DFT results

Crystal  Space group  Case  Theory  Calculated band gap [eV]  experimental value
Li<sub>2</sub>TaNbO<sub>6</sub>  #148  -2.4% [0001] uniaxial strain  HSE06@PBE  4.81  -
BaCaTi<sub>2</sub>O<sub>6</sub>  #123  -  GGA-PBE  1.83  -
HgCd2SeTe2  P3m1  -  revPBE  0.00  -
AlBN<sub>2</sub>  #25  at a pressure of 4.5 GPa  r2SCAN+rVV10  3.23  -
TiSiO<sub>4</sub> (titanium orthosilicate)  #113  -  GW (G0W0@PBEsol)  3.42  -
24R-silicon carbide  #160  biaxial ε<sub>∥</sub> = +1.5%, (0001) plane  GFN1-xTB (tight binding)  2.06  unstrained SiC (24-layer polytype, R3m): band gap 2.73 eV (the lowest indirect exciton gap, at an unstated temperature)
WS<sub>2</sub> (tungsten disulfide)  #194  biaxial ε<sub>∥</sub> = -3%, (0001) plane  DFT-LDA  0.92  unstrained WS2 (P63/mmc): band gap 1.35 eV (indirect, bulk)
In<sub>5</sub>Al<sub>2</sub>PAs<sub>6</sub>  #44  biaxial ε<sub>∥</sub> = -1.5%, (001) plane  HSEsol  1.04  -
Mg3Zn3S5Se  P3m1  -  LAK  2.81  -
Pb<sub>2</sub>SnSSe<sub>2</sub>  #71  -  GGA-PBEsol  0.00  -
In<sub>3</sub>AlP<sub>2</sub>As<sub>2</sub>  #8  -  HSE06@PBE  1.28  -
ZnIn<sub>2</sub>S<sub>4</sub> (zinc indium sulfide)  -  2D slab, uniaxial Δa/a<sub>0</sub> = +3% at fixed transverse dimensions, with a the shortest lattice vector  GGA-PBE  0.00  -